First-principles data

formula & space group & system & theory & remark & result & observed \\
\hline
trigonal LuAu2AgGa2 & No. 164 & - & r2SCAN meta-GGA & - & mean atomic volume 18 A^3/atom & - \\
triclinic ZnCdSi2P3As & No. 1 & - & DFT (PBEsol) & - & mean atomic volume 20 A^3/atom & - \\
NbNiPt2 & Pmmn & - & N12 & - & density of states N(E) averaged over approximately E_F ± 0.2 eV 0.504 states/eV per atom & - \\
hexagonal Pd2Si & - & - & SCAN+rVV10 & - & density of states N(E) averaged over approximately E_F ± 0.2 eV 0.186 states/eV per atom & - \\
MoV2C2 & R-3m & on the lattice of TiV2C2 & DFT (PBEsol) & - & intrinsic resistivity at 300 K 30 μΩ-cm & - \\
tetragonal BaSrW2O8 & No. 82 & - & DFT (PBEsol) & doubtful & electron effective mass 1.87 m0 & - \\
tetragonal Al7NP6 & No. 119 & - & r2SCAN meta-GGA & doubtful & electron effective mass 0.43 m0 & - \\
monoclinic VTe4 & No. 15 & - & rVV10 & - & net magnetization 0.1 Bohr magnetons per atom & - \\
orthorhombic InGa2AlSb4 & No. 25 & - & PET-MAD-S 1.6 (machine-learned potential) & - & lowest zone-center optical phonon frequency (negative if imaginary) 42.48 cm^-1; mean phonon thermal conductivity κ_ph at a temperature of 300 K 15.23 W/m·K; mean κ_lat of the monoisotopic crystal at T = 300 K 15.38 W/m·K & - \\
tetragonal HfTaCd & No. 129 & - & DFT (PBEsol) & - & mean atomic volume 20 A^3/atom & - \\
tetragonal NiBiIn4 & No. 123 & - & PET-OMat-S (machine-learned potential) & - & isotropic shear modulus μ (Hill approximation) 15.79 GPa; Young's modulus (Voigt–Reuss–Hill average) 42.68 GPa; c11 71.72 GPa; c12 35.94 GPa; c13 32.48 GPa; c33 88.06 GPa & - \\
monoclinic RbHS & No. 11 & +0.75% biaxial strain in the (010) plane & r2SCAN meta-GGA & - & mean atomic volume 27 A^3/atom & - \\
rhombohedral LuGaAl2Se6 & No. 160 & - & HISS & - & computed minimum vertical band gap 1.791 eV & - \\
cubic VMo3 & No. 225 & - & DFT (PBEsol) & - & isotropic aggregate V_P 6.569 km s⁻¹; transverse sound velocity v_t of the polycrystalline aggregate 3.419 km s⁻¹; elastic Debye temperature θ_D 464.8 K & - \\
orthorhombic BaCuAgSnGe & No. 44 & - & r2SCAN meta-GGA & doubtful: the cell is unstable against strain in DFT & compression modulus 62 GPa & - \\
rhombohedral GaS & No. 166 & - & PET-OMat-S+D3(BJ) (machine-learned potential) & - & mean atomic volume 21 A^3/atom & GaS (P63/mmc): volume = 21.57 Å³/atom (diffraction) \\